A 2D sheet of GaInSSe in R3m, no. 160 (2-layer) was studied in HSE06@PBE (remark: doubtful), where its ionisation energy equals 6.32 eV. Within GFN1-xTB (tight binding), Al3InP2As2 in Pm is found to have a bulk modulus B of 65 GPa. The (110) surface of ZnTe in F-43m (8.7 Å film) was studied in DFT-LDA, where its electron affinity (EA) equals 3.27 eV. As measured, ZnTe (F-43m) has an electron affinity of 3.5 eV (approximate value). Zn5Se2Te3 in R3m, no. 160 was studied in DFT (PBEsol), where its hole effective mass (harmonic mean over directions) equals 0.202 m_0, its polycrystalline shear modulus in the Voigt-Reuss-Hill approximation equals 25.32 GPa, its Young's modulus E in the Hill approximation equals 65.89 GPa, its elastic modulus C11 equals 94.57 GPa and its elastic modulus C12 equals 37.90 GPa. zinc-blende HgTe(110) surface (9.4 Å thick film) was studied in HSEsol, where its calculated band gap equals 1.14 eV. Experiment gives bulk HgTe (F-43m) a band gap of 0 eV (a semimetal, at an unstated temperature). Within PBE+D3(BJ), GeSi3O8(001) surface in Immm, no. 71 (9.1 Å thick film) (remark: doubtful: it includes the strain energy of another functional's geometry) is found to have a specific surface energy of 1.62 J m-2. Within DFT (PBE), AgNaN2O4 in Cm, no. 8 is found to have a bulk modulus B of 14 GPa. TiMoN (titanium molybdenum nitride) in I-4m2, no. 119 was studied in PET-OMAD-S (machine-learned potential), where its V/N equals 11.7 Å³/atom. Within rev-vdW-DF2, SnSi2CGe2(100) surface in Imm2, no. 44 (3.8 Å thick film) (remark: doubtful: it includes the strain energy of another functional's geometry) is found to have a specific surface energy of 0.93 J m-2. Within DFT-LDA, cuprite-type Ag2O(111) surface (5.6 Å thick film) is found to have an ionisation energy of 5.90 eV. Au replacing Co (site 4 of 4) in Ti-Ta-Co-Cu compound TiTaCo8Cu2 in R3m, no. 160 (dopant: Au, 12.5%) was studied in DFT (PBEsol), where its electronic density of states near the Fermi level (within about 0.4 eV) equals 1.134 states/eV per atom, its spin polarisation near the Fermi level equals -36.93 %, its net μ_spin per cell equals 4.544 μ_B and its largest on-site spin moment equals 1.102 μ_B. face-centered cubic Co(001) surface (3.5 Å thick film) was studied in PW91, where its workfunction equals 4.64 eV. As measured, Co (fcc, Fm-3m) has a work function of 5 eV. Within HSE06@PBE, Na2TeO3(100) surface in Pma2, no. 28 (21.2 Å thick film) is found to have an ionisation energy of 4.90 eV. Within DFT (PBE), the (110) surface of Pb6S3SeTe2 in P2/m (3.8 Å film) is found to have a specific surface energy of 0.38 J m-2. Within HSE06@PBE, the (10-10) surface of wurtzite GaAs in P63mc (3.5 Å film) is found to have an electron affinity (EA) of 3.20 eV. In the lab, GaAs (F-43m) shows an electron affinity of 4.07 eV (p-type). Within DFT (PBEsol), a slab cut parallel to the (010) plane of ScIn2AlN4 (scandium indium aluminum nitride) (approximately 8 Å thick, indexed in the unit cell of the ordered structure) is found to have an ionisation energy of 4.92 eV. A neutral Se monovacancy (next to 1 Bi and 5 Sb) in a sheet of BiSb3Se3Te3 (supercell size: 20 atoms) was studied in DFT (PBE) (remark: doubtful), where its electron affinity (EA) equals 4.13 eV. Within SCAN, the Zn-Zr-Ni-In compound ZnZr2NiIn in Cmmm, no. 65 (remark: doubtful: it includes the strain energy of another functional's geometry) is found to have a formation energy per atom of -0.53 eV atom⁻¹. rock-salt KI(001) surface (10.5 Å thick film) was studied in SCAN, where its calculated minimum vertical band gap equals 4.710 eV. Measurements on bulk KI (Fm-3m) find a band gap of 6.3 eV (direct). Within PET-OMat-S (machine-learned potential), the (010) surface plane of Co-Fe compound CoFe in P21/m, no. 11 (11.8 Å thick film) is found to have a specific surface energy of 2.34 J m-2. Within GLLB-SC, a sheet of PAsO4 in Pnma (2 layers) is found to have a calculated minimum vertical band gap of 7.735 eV. Within DFT (PBEsol), Pd2GaSb (palladium gallium antimonide) in Pmn21, no. 31 is found to have a formation energy per atom of -0.54 eV atom⁻¹. The (0001) surface plane of Mn-Sn compound Mn3Sn in P63/mmc, no. 194 (6.4 Å thick film) was studied in PET-OMat-S (machine-learned potential), where its specific surface energy equals 1.39 J m-2. Within DFT (PBE), the (010) surface plane of iridarsenite (IrAs2) (12.2 Å thick film) (remark: doubtful: it includes the strain energy of another functional's geometry) is found to have a specific surface energy of 1.42 J m-2. Within r2SCAN meta-GGA, In replacing Cd in HgCdSeTe in P3m1, no. 156 (on 1 of 9 sublattice sites) is found to have a calculated HOMO-LUMO gap of 0.000 eV. The neutral H interstitial in CuAu-ordered Ga2PAs in P-4m2, no. 115 (relative to the pure elements, supercell of 32 atoms) was studied in DFT (PBE), where its ΔEf equals 1.75 eV. Within RPBE, a neutral O monovacancy (site 3 of 6) in MgZn5O6 (magnesium zinc oxide) in P3m1, no. 156 (relative to the pure elements, supercell of 36 atoms) (remark: doubtful: it includes the strain energy of another functional's geometry) is found to have a ΔEf of 5.09 eV. Within DFT-LDA, Zr2HfCN2 in Imm2, no. 44 is found to have a calculated band gap of 0.00 eV. Within DFT (PBEsol), O substituting for N (site 2 of 3) in Ti7CN6 in R-3m (5.56% O) is found to have an electronic density of states near the Fermi level (within about 0.4 eV) of 0.380 states/eV per atom. Within HSE06@PBE, the (100) surface plane of stishovite (SiO2) in P42/mnm, no. 136 (10.5 Å thick film) is found to have an ionisation energy of 9.96 eV. Experiment gives SiO2 (amorphous) an ionisation energy of 9.4 eV. Within PET-OMat-S+D3(BJ) (machine-learned potential), ZrSnS4 (zirconium tin sulfide) in P2/m, no. 10 is found to have a min. optical phonon freq. at Γ (imag. as negative) of 50.35 cm⁻¹. The (100) surface of WMoSi4 in C2/m (12.1 Å film) was studied in DFT (PBE), where its calculated band gap equals 0.00 eV.